compound & symmetry & case & lab value & theory & volume [Å³/atom] \\
\hline
Au$_{6}$InSr$_{2}$ & Fm$\bar{3}$m & P = 1.5 GPa & - & PBEsol & 22.7 \\
O$_{6}$Sb$_{2}$Te & Cmce & - & - & MACE-MPA-0+D3(BJ) (machine-learned potential) & 13.9 \\
IrTe6Br3 & R-3c & +0.75% uniaxial strain along [0001] & - & rev-vdW-DF2 & 31.2 \\
AgCoCuW & F$\bar{4}$3m & - & - & PBEsol & 13.5 \\
CrN$_{5}$Nb$_{3}$Zr & Imm2 & - & - & PBEsol & 10.4 \\
Ni (nickel) & - & -0.75% uniaxial strain parallel to [111] & unstrained Ni (Fm-3m): volume 10.94 Å³/atom (293 K, diffraction) & MEAM (force field) & 10.9 \\
GaNi$_{5}$Si & P4/mmm & - & - & SevenNet-l3i5 (machine-learned potential) & 11.9 \\
Co$_{7}$Mn & Fm$\bar{3}$m & - & - & MEAM (force field) & 11.1 \\
Lu5BiTe4 & Immm & - & - & PBEsol & 26.8 \\
BaLa$_{2}$O$_{4}$ & Cmcm & - & - & SevenNet-l3i5 (machine-learned potential) & 18.7 \\
Ba2TiSnO6 & Fm-3m & - & - & AM05 & 13.5 \\
MoPt2-type Ni$_{2}$V & - & - & volume 11.57 Å³/atom (diffraction) & LDA & 10.6 \\
GeScSe$_{3}$ & Cmc2$_{1}$ & - & - & r2SCAN+rVV10 & 24.0 \\
Ca$_{4}$Nb$_{2}$O$_{9}$ & P6$_{3}$/m & - & - & HSE06 & 13.9 \\
HgPbSe$_{4}$Sn$_{2}$ & Cmmm & - & - & PET-MAD-S 1.6 (machine-learned potential) & 26.9 \\
NiPt$_{2}$Si$_{3}$Ti$_{3}$ & Cc & - & - & r2SCAN & 16.0 \\